[r2SCAN] intermetallic Ti₂CoNi₃Al₆ (space group I4mm, tetragonal): volume = 13 Å³/atom
[rev-vdW-DF2] intermetallic LaIrZn (space group P-6m2, hexagonal): volume = 22 Å³/atom
[r2SCAN+rVV10] Zn₃Mg₂S₄Se (space group Imm2, orthorhombic): calculated band gap = 2.8 eV
[vdW-DF] H (space group Pa-3, cubic), at 4 GPa: lowest optical phonon at the zone centre (negative if imaginary) = 95.49 cm⁻¹
[r2SCAN] CuAg₂SbS₄ (space group I-42m, tetragonal) (remark: without LO-TO splitting): highest zone-center phonon = 327 cm-1
[HSE06] TaAgAl2 (space group P4/mmm): calculated band gap = 0.0 eV
[PET-OMat-S+D3(BJ) (machine-learned potential)] tetragonal BiOI (space group P4/nmm, tetragonal): volume = 24 Å³/atom [lab value: volume = 24.34 Å³/atom (295 K, diffraction)]
[PBEsol] rubidium tin gallium fluoride (RbSnGaF₆) (space group P1, triclinic): electron effective mass = 0.98 m_e